First-principles data

With DFT (PBEsol), we obtain for tungsten tetrachloride oxide (space group I4) an a-axis lattice constant of 8.824 Å and a lattice constant c of 3.881 Å. As measured, it has a = 8.463, c = 3.989 Å (tetragonal, X-ray powder diffraction).
Calculations on bcc elemental potassium with optB86b-vdW yield an a-axis lattice constant of 5.196 Å. When it is measured, a = 5.321 Å (cI2, 298 K).
Calculations on Ba2 In1 Sb1 Se5 (space group Cmc21) with r2SCANh yield an a-axis lattice constant of 4.313 Å, a unit cell dimension b of 19.195 Å and a lattice constant c of 13.261 Å. Experiment gives it a = 4.305, b = 18.968, c = 13.034 Å (153 K, diffraction, on the paper's own axes).
Calculations on BeTe (space group F-43m) with optB86b-vdW yield an a-axis lattice constant of 5.651 Å. In experiments on it, a = 5.626 Å (sphalerite, 298 K).